Simulation summary

CsCuBeS$_{2}$ [Cmme] was studied in r2SCAN, where its atomic volume equals 22.5 Å3/atom.
Within r2SCAN, ZrMnFe [Amm2] is found to have an atomic volume of 15.6 Å3/atom.
Within r²SCAN+rVV10, C$_{14}$H$_{14}$Cl$_{2}$N$_{2}$O$_{4}$Pt [C2/c] is found to have an atomic volume of 10.6 Å3/atom. When it is measured, the volume is 10.99 Å³/atom (150 K, diffraction).
Within r²SCAN+rVV10, Cs$_{2}$ZnI$_{2}$Br$_{2}$ [Ama2] is found to have an atomic volume of 42.4 Å3/atom.
Tl$_{2}$NpO$_{2}$Cl$_{4}$ [C2/m] was studied in r²SCAN+rVV10, where its atomic volume equals 24.4 Å3/atom.
Within r²SCAN+rVV10, LiInTe2 [Pna21] is found to have an atomic volume of 32.8 Å3/atom.
K2SeCl8 [C2/m] was studied in r²SCAN+rVV10, where its atomic volume equals 28.7 Å3/atom.
La2CoAg [Amm2] was studied in r2SCAN, where its atomic volume equals 26.1 Å3/atom.
Within r2SCAN, V$_{4}$Al$_{5}$ [I4/mmm] is found to have an atomic volume of 14.7 Å3/atom.
ThBiSb [P4/nmm] was studied in r²SCAN+rVV10, where its atomic volume equals 30.7 Å3/atom.
Hf4Co4Si7 [I4/mmm] was studied in r2SCAN, where its atomic volume equals 13.6 Å3/atom.
Within r2SCAN, SrMg$_{5}$Zn$_{3}$ [Cmcm] is found to have an atomic volume of 23.4 Å3/atom.
Within r2SCAN, CaAu$_{6}$Zn$_{3}$ [P1] is found to have an atomic volume of 18.6 Å3/atom.
HfNbCAs [P6$_{3}$mc] was studied in r2SCAN, where its atomic volume equals 15.0 Å3/atom.
Within r2SCAN, Sc$_{11}$Ir$_{4}$Ga$_{9}$ [Cmmm] is found to have an atomic volume of 18.3 Å3/atom.
Within r2SCAN, MgHfNiRh [F$\bar{4}$3m] is found to have an atomic volume of 15.4 Å3/atom.
Within r2SCAN, MgHf$_{2}$P$_{3}$ [P$\bar{3}$m1] is found to have an atomic volume of 18.4 Å3/atom.
Tl$_{2}$Au$_{4}$S$_{3}$ [Pmmn] was studied in r2SCAN, where its atomic volume equals 24.6 Å3/atom. In the lab, Tl2Au4S3 (Pmmn) shows a volume of 23.30 Å³/atom (diffraction).
Within r2SCAN, SrPdSnSi2 [I4mm] is found to have an atomic volume of 21.3 Å3/atom.
Within r²SCAN+rVV10, C$_{6}$H$_{6}$N$_{6}$S [P2$_{1}$/c] is found to have an atomic volume of 10.3 Å3/atom. In experiments on it, the volume is 11.02 Å³/atom (299 K, diffraction).
Within r2SCAN, BiAlAu3 [P-1] is found to have an atomic volume of 21.1 Å3/atom.
CaCrPa$_{2}$O$_{8}$ [Cmmm] was studied in r2SCAN, where its atomic volume equals 13.7 Å3/atom.
V3Rh5 [Cmmm] was studied in r2SCAN, where its atomic volume equals 13.5 Å3/atom.
Within r2SCAN, Ni5Ge [C2/m] is found to have an atomic volume of 10.9 Å3/atom.